Si3C2Ge (P3m1) by PET-OMAD-S (machine-learned potential) → lowest zone-centre optic mode frequency (negative when imaginary) -121.8 cm⁻¹
FeNiO2 (#156), -3.6% biaxial strain in the (0001) plane by SevenNet-0 (machine-learned potential) → average volume per atom 9.6 Å³/atom
CrSi2-type tantalum digermanide, +1.5% uniaxial strain along [0001] by DFT (PBEsol) → length of lattice vector a 4.930 Å, lattice constant c 6.840 Å, crystal density 11.29 g/cc, average nearest-neighbour interatomic distance 2.682 Å, shortest Ta nearest-neighbour distance 2.693 Å, longest center-to-vertex distance in the Ta coordination polyhedron 2.867 Å [lab value: unstrained TaGe2 (CrSi2 type, P6222): a = 4.943 Å, density 11.392 g/cm³ (X-ray density)]
In3AsSb2 (Imm2), at 4 GPa by vdW-DF-C09 → average volume per atom 30.6 Å³/atom
ordered In0.25Ga0.75Te (#156) by rVV10 → lowest zone-centre optic mode frequency (negative when imaginary) 18.75 cm⁻¹
SnGe (I-4m2), +2.4% biaxial strain in the (001) plane by DFT (PBEsol) → average volume per atom 29.3 Å³/atom
Heusler MnCo2Ge by DFT (PBE) → average volume per atom 11.8 Å³/atom
AgSn (#166), on the lattice of AgAl by DFT (PBEsol) → average nearest-neighbour interatomic distance 2.769 Å, average nearest-neighbor distance at the 12-coordinate Sn site 2.841 Å
Pb2CGe (#156) by DFT-LDA → DOS within ~0.2 eV of E_F 0.321 states/eV per atom
HfZr3CN3 (#156) by SCAN → DOS within ~0.2 eV of E_F 0.254 states/eV per atom
w-boron nitride (#186) by PW91 → average volume per atom 6.0 Å³/atom [lab value: BN (F-43m): volume 5.91 Å³/atom (diffraction)]
BaCaTi2O6 (#25) by DFT (PBEsol) → average volume per atom 12.2 Å³/atom
In2GaAlO6 (#187) by r2SCAN meta-GGA → lowest zone-centre optic mode frequency (negative when imaginary) 91.55 cm⁻¹
Ta4Nb3C7 (#160), -1% biaxial strain in the (0001) plane by DFT (PBEsol) → strain perpendicular to the (0001) plane 0.731 %
ScAl5N6 (#155) by DFT (PBE) → formation energy -1.34 eV per atom
hcp Mg (P63/mmc), started as hcp by DFT (PBEsol) → Debye temperature derived from elastic moduli 394.9 K [lab value: Debye temperature 330 K (hcp, 298 K, calorimetric)]
BiInSe3, 2D sheet, -1.6% biaxial strain in its plane by PBE+SOC (remark: doubtful) → electron affinity χ 5.18 eV
Li2PdI6 (#139) by DFT (PBE) → theoretical VBM–CBM gap 0.00 eV
rock-salt tin antimonide, +2% biaxial strain in the (001) plane by PET-OMAD-S (machine-learned potential) → average volume per atom 29.1 Å³/atom [lab value: unstrained SnSb (Fm-3m): volume 28.79 Å³/atom (diffraction)]
GeSiCSn (#25), at 1.5 GPa by DFT (PBEsol) → DOS within ~0.2 eV of E_F 0.260 states/eV per atom, average Fermi velocity 8.451 10⁵ m/s
YInGa2O6 (P-3m1) by MACE-MPA-0 (machine-learned potential) → elastic constant C44 98.15 GPa, Voigt-Reuss-Hill Poisson ratio ν_VRH 0.312, polycrystalline P-wave velocity 6.566 km/s, polycrystalline transverse sound velocity 3.429 km/s, Debye temperature derived from elastic moduli 493.7 K
CuCrTe2 (#115), -1% uniaxial strain along [100] by DFT-LDA → magnetic moment per atom 0.75 Bohr magnetons per atom
Ba2MnFeO6 (P4/mmm) by PET-OMat-S (machine-learned potential) → lowest zone-centre optic mode frequency (negative when imaginary) 103.6 cm⁻¹
open-framework elemental silicon (Si24) (#63), -3.6% uniaxial strain along [010] by DFT (PBE) → length of lattice vector a 3.879 Å, cell parameter along the b axis 10.36 Å, lattice constant c 12.87 Å, crystal density 2.164 g/cc, average nearest-neighbour interatomic distance 2.316 Å, shortest Si nearest-neighbour distance 2.298 Å [lab value: Si (Cmcm): a = 3.815, b = 10.684, c = 12.628 Å (single crystal, 100 K, single-crystal X-ray diffraction, on the paper's own axes); unstrained Si (Si24, Cmcm): density 2.163 g/cm³]